monoclinic Ga₄N₃F₃ (C2) by LDA -> hole conductivity effective mass (directional harmonic mean) 1.132 m_e
Cd2ZnSe3 (Imm2), on the lattice of Cd2ZnS3 by PBE -> hole conductivity effective mass (directional harmonic mean) 0.206 m_e
trigonal In₃AlN₄ (P3m1) by PBEsol (remark: doubtful: the gap is so narrow that the bands may be inverted) -> hole conductivity effective mass (directional harmonic mean) 0.122 m_e
beta-Hg2MoO4 (P21/c), +2.4% uniaxial strain along [001] by LDA -> hole conductivity effective mass (directional harmonic mean) 0.770 m_e
orthorhombic HfTi₃O₈ (C222), +1.5% strain applied along the [100] axis by PBEsol (remark: doubtful) -> hole conductivity effective mass (directional harmonic mean) 2.302 m_e
tetragonal zirconium(IV) sulfide (I-42d) by PBEsol (remark: doubtful) -> hole conductivity effective mass (directional harmonic mean) 1.820 m_e
monoclinic SnGeSi₄N₈ (Pm), -2.4% strain applied along the [100] axis by GFN1-xTB (tight binding) -> hole conductivity effective mass (directional harmonic mean) 2.553 m_e, elastic strain energy 3.932 meV atom⁻¹, longitudinal stress in uniaxial tension (+) or compression (−) -4.339 GPa
monoclinic In₂ScAlO₆ (Cm) by PBE (remark: doubtful) -> hole conductivity effective mass (directional harmonic mean) 3.422 m_e
tetragonal indium orthotantalate (P-4m2), P = 2 GPa by PBEsol -> hole conductivity effective mass (directional harmonic mean) 1.490 m_e
tetragonal lead zirconium oxide (P4mm) by PBEsol -> hole conductivity effective mass (directional harmonic mean) 0.561 m_e
BiLaO3 (Pmm2) by r2SCAN+rVV10 -> hole conductivity effective mass (directional harmonic mean) 3.402 m_e
rhombohedral NaSbSe₂ (R-3m) by PBEsol (remark: doubtful) -> hole conductivity effective mass (directional harmonic mean) 0.659 m_e
orthorhombic Al₄P₃As (Amm2), +2.4% axial strain along [010] at fixed cross-section by r2SCAN -> hole conductivity effective mass (directional harmonic mean) 0.338 m_e, elastic strain energy 5.960 meV atom⁻¹, longitudinal stress in uniaxial tension (+) or compression (−) 3.702 GPa
orthorhombic Sr₂HfTiO₆ (Amm2) by r2SCAN (remark: doubtful) -> hole conductivity effective mass (directional harmonic mean) 1.357 m_e
orthorhombic yttrium orthotantalate (Cmmm) by PBE -> hole conductivity effective mass (directional harmonic mean) 2.426 m_e, VRH shear modulus G 78.52 GPa, aggregate Young's modulus Y (VRH) 204.4 GPa, ν (Hill average) 0.302, longitudinal sound speed in the polycrystalline material 6.364 km s⁻¹ [experiment: YTaO4 (P2/c): Young's modulus = 182 GPa (film, nanoindentation)]
monoclinic ScAl₃N₄ (Cm) by PBEsol -> hole conductivity effective mass (directional harmonic mean) 2.891 m_e
tetragonal Ca₂TiZrO₆ (P4/mmm) by LDA+U (remark: doubtful) -> hole conductivity effective mass (directional harmonic mean) 1.256 m_e
vacancy-ordered double perovskite caesium hexachloroplatinate, -0.5% strain applied along the [111] axis by PBEsol -> hole conductivity effective mass (directional harmonic mean) 3.273 m_e, elastic strain energy 0.067 meV atom⁻¹, longitudinal stress in uniaxial tension (+) or compression (−) -0.091 GPa
monoclinic cadmium metatantalate (C2/m) by PBEsol -> hole conductivity effective mass (directional harmonic mean) 1.143 m_e
rhombohedral NaLiNb₂O₆ (R3) by revPBE -> hole conductivity effective mass (directional harmonic mean) 2.857 m_e
monoclinic Mg₂GeSiN₄ (Pc) by vdW-DF -> hole conductivity effective mass (directional harmonic mean) 1.711 m_e
orthorhombic TiWO₅ (Pmc2₁) by r2SCAN (remark: doubtful) -> hole conductivity effective mass (directional harmonic mean) 3.969 m_e
rhombohedral In₅Cl₉ (R-3c), P = 1.5 GPa by vdW-DF2 -> hole conductivity effective mass (directional harmonic mean) 1.871 m_e
YScAl2O6 (P-3m1) by PBE -> hole conductivity effective mass (directional harmonic mean) 1.198 m_e